DFT results

LiSrP (R-3m) was studied in PBEsol, where its theoretical energy gap equals 1.35 eV. NbVRu (I4mm) was studied in LDA (remark: doubtful: it includes the strain energy of another functional's geometry), where its E_f equals -0.17 eV/atom. Within PET-OMAD-S+D3(BJ) (machine-learned potential), tetragonal PbTiO3 (P4mm) (+1% biaxial strain in the (100) plane) is found to have an E_strain of 1.476 meV atom⁻¹ and an average in-plane normal stress (+ tensile, − compressive) of 1.890 GPa. Within r2SCAN, delafossite CuInO2 (R-3m) (+1% [0001] uniaxial strain) is found to have an atomic volume of 13.8 Å^3/atom. In the lab, unstrained CuInO2 (R-3m) shows a volume of 13.60 Å³/atom (diffraction). AcSBr (P4/nmm) (-2.4% uniaxial strain along [001]) was studied in PBEsol, where its lowest optical phonon frequency at Γ (imaginary shown as negative) equals 64.15 cm-1, its mean high-frequency relative permittivity equals 5.086, its long-wavelength refractive index n∞ averaged over polarisation directions equals 2.255 and its extraordinary minus ordinary refractive index equals -0.107. AgBaIrH6 (F-43m) was studied in PBEsol+D3(BJ)-ATM, where its lowest optical phonon frequency at Γ (imaginary shown as negative) equals 28.83 cm-1, its mean high-frequency relative permittivity equals 5.453, its long-wavelength refractive index n∞ averaged over polarisation directions equals 2.335 and its extraordinary minus ordinary refractive index equals 0.000. Within PBEsol, zincblende GaAs (+1% isotropic strain within the (110) plane) is found to have an atomic volume of 23.0 Å^3/atom. In experiments on unstrained GaAs (F-43m), the volume is 22.59 Å³/atom (diffraction). Fe2NiSi (F-43m) was studied in PET-OMat-S (machine-learned potential) (remark: without LO-TO splitting), where its top zone-centre optical mode equals 299 cm-1. Al2CO (P-4m2) was studied in PBEsol, where its theoretical energy gap equals 0.93 eV. Cd2Hg4SeS5 (Cm) was studied in MACE-MPA-0+D3(BJ) (machine-learned potential), where its S-wave velocity of the polycrystalline material equals 1.357 km/s and its elastic-constant Debye temperature TD equals 153.4 K. Within r2SCAN+rVV10, SnMoS2Te2 (P-6m2) is found to have a mass density of 6.165 g/cm3, an average nearest-neighbour interatomic distance of 2.669 Å, a unit-cell parameter a of 3.564 Å, a unit-cell parameter c of 13.07 Å and a mean distance d_avg of the 6 nearest atoms from the Sn site of 2.612 Å. Within HSE06, KGdTe2 (R-3m) (-0.8% [0001] uniaxial strain) is found to have a theoretical energy gap of 1.76 eV. HfRuRhGa (F-43m) was studied in HISS (remark: without LO-TO splitting), where its top zone-centre optical mode equals 234 cm-1. Within TASK, MnCoSi4 (P4/mmm) (in the MnOsSi4 lattice) is found to have an electronic density of states near the Fermi level (within about 0.2 eV) of 0.594 states/eV per atom. LaPdMnGe2 (I-4m2) (at 5 GPa) was studied in BEEF-vdW, where its electronic density of states near the Fermi level (within about 0.2 eV) equals 0.462 states/eV per atom, its spin polarization near EF equals -1.54 % and its largest single-site spin moment (m_max) equals 3.473 μ_B. Within PBEsol, Cd2GeTe4 (I-4) is found to have an atomic volume of 31.9 Å^3/atom.